rhombohedral Sn2Si3C4Ge (space group R3m, No. 160), at a pressure of 1.5 GPa by rev-vdW-DF2 → a-axis length 3.174 Å, c 50.15 Å, volumetric mass density 5.036 g/cm3, ⟨d_NN⟩ 2.018 Å, shortest bond length from Sn to its first coordination sphere 2.073 Å, d_max from Sn to its first coordination shell 2.269 Å
BPO4 (space group P3121), at 15 GPa by GGA-PBEsol → a-axis length 4.259 Å, c 9.695 Å, volumetric mass density 3.459 g/cm3, ⟨d_NN⟩ 1.458 Å, average distance from the B site to its 4 nearest neighbors 1.447 Å; vs measured: BPO4 (quartz type, P3121) at ambient pressure: a = 4.47, c = 9.926 Å (single crystal, rotating crystal and Weissenberg), density = 3.05 g/cm³ (sink-float)
TiO2-II by GGA-PBE → a-axis length 4.584 Å, cell parameter along the b axis 5.574 Å, c 4.933 Å, volumetric mass density 4.208 g/cm3, ⟨d_NN⟩ 1.882 Å; vs measured: a = 4.531, b = 5.501, c = 4.906 Å (powder, on the paper's own axes), density = 4.33 g/cm³ (columbite TiO2-II)
cubic K2HgNiF6 (space group Fm-3m, No. 225) by PBE+U → a-axis length 8.648 Å